Computed values

Q: What does MACE-MPA-0 (machine-learned potential) give for the (112̄0) facet of Pb₃S₂Se (space group P3̄m1) (8.4 Å film)?
A: The surface energy is 0.21 J/m².

Task: estimate the LAK result for the (110) facet of Li₄NH (space group I4₁/a) (5.1 Å film).
Answer: electron affinity 1.64 eV

Task: estimate the PBEsol result for the (112̄0) facet of Na₂PdC₂ (space group P3̄m1) (6.7 Å film).
Answer: ionization potential 3.99 eV

Q: What does PBEsol give for the (001) facet of pyrite-type PdSb₂ (9.7 Å film)?
A: The work function is 4.33 eV.

Measurements on GaP0.5As0.5 (alloy, F-43m) find a band gap of 2.05 eV.
Q: What does LDA give for CuPt-ordered GaP₀.₅As₀.₅?
A: The computed widest gap near the Fermi level is 0.919 eV and the computed gap between filled and empty levels is 0.919 eV.

Q: What does r²SCAN+SOC give for alpha′-Ag₃In (space group Pm3̄m)?
A: The mean Fermi velocity is 12.44 10⁵ m/s.

When MoN (P63mc) is measured, the volume is 10.01 Å³/atom (diffraction).
Q: What does LDA give for MoN (space group I4/mmm)?
A: The volume is 11.2 Å³ per atom.

Q: What does r2SCAN give for a neutral ruthenium vacancy defect in RuPdSi₄ (space group R3̄m) (24-atom cell)?
A: The mean outward shift of the defect site's first shell of neighbours is -0.183 Å and the largest shift of a host atom is 1.406 Å.

Q: What does PBE give for magnesium-site gallium in MgCu₃S₂Se₂ (space group P3m1) (1 in 4) (remark: doubtful: it includes the strain energy of another functional's geometry)?
A: The substitution energy is 0.48 eV.

Task: estimate the PET-OMat-S (machine-learned potential) result for the (010) facet of PdNi₂ (space group Immm) (7.0 Å film).
Answer: surface energy 2.05 J/m²

Task: estimate the r2SCAN result for I substituting for Te in HgTe (space group P3221) (under +2.25% of biaxial strain in the (0001) plane, 1 in 12) (remark: doubtful).
Answer: substitution energy 0.17 eV

Task: estimate the WC result for KPbP (space group Imma) (remark: doubtful: it includes the strain energy of another functional's geometry).
Answer: energy of mixing from KPb2 and KP2 in the Fd-3m structure -24.88 meV/atom

Task: estimate the r2SCAN result for hydrogen-site nitrogen in cubic LuH₂ (1 in 16).
Answer: lattice constant a 5.052 Å, mean distance from the doped site to its 4 nearest neighbours 2.163 Å and change in volume per atom 2.973 %

Q: What does LAK give for a neutral Zr-on-W antisite in ZrWC (space group P3m1) (27-atom cell)?
A: The density of states within about 0.4 eV of the Fermi level is 0.416 states/eV per atom.

Q: What does r2SCAN give for antimony-site tin in SrPtSb (space group P6̄m2) (under +0.75% of biaxial strain in the (0001) plane (on the ordered crystal's own axes), 12.5% Sn)?
A: The density of states within about 0.4 eV of the Fermi level is 0.440 states/eV per atom.

Q: What does LDA give for a (110) film of NiPt (about 8 Å thick ({100} on the underlying cubic axes), with Au for the outermost Pt)?
A: The net magnetic moment is 0.37 μB per atom.

Task: estimate the r²SCAN+rVV10 result for a sheet of HfZrSe4 (space group C2/m) (2 layers).
Answer: electron affinity 5.14 eV

Task: estimate the SevenNet-l3i5 (machine-learned potential) result for Sr₃HfTi₂O₉ (space group P3̄m1).
Answer: shear modulus (Hill average) 95.07 GPa, Young's modulus (Hill average) 238.7 GPa, elastic constant C11 287.6 GPa, elastic constant C12 100.1 GPa, elastic constant C13 103.4 GPa and elastic constant C33 273.8 GPa

Task: estimate the PBEsol result for a neutral aluminum vacancy defect (site 2 of 3) in InAl₅Sb₆ (space group C222) (24-atom cell) (remark: doubtful).
Answer: net spin moment of the cell 0.254 μB and largest spin moment on one atom 0.020 μB

Q: What does PBEsol give for the (100) surface of Cu3In2AlO6 (space group C2/m) (10.1 Å film)?
A: The mean distance to the nearest neighbour is 1.882 Å, the distance between the film's outermost nuclei is 8.540 Å and the shortest distance between two atoms is 1.791 Å.

Task: estimate the PBE result for a (110) film of FeAl (about 8 Å thick).
Answer: work function 4.58 eV

Q: What does rVV10 give for Sn₂Ge₆TeSSe₆ (space group Cm) (remark: doubtful)?
A: The mean electron effective mass is 0.48 electron masses.

Task: estimate the PBEsol result for the (112̄0) facet of GaAl₂N₃ (space group P3m1) (7.8 Å film).
Answer: mean distance to the nearest neighbour 1.852 Å, distance between the film's outermost nuclei 6.425 Å and shortest distance between two atoms 1.784 Å

Q: What does EAM (force field) give for the (100) surface of Fe5Ni (space group Cmmm) (4.0 Å film)?
A: The surface energy is 1.50 J/m².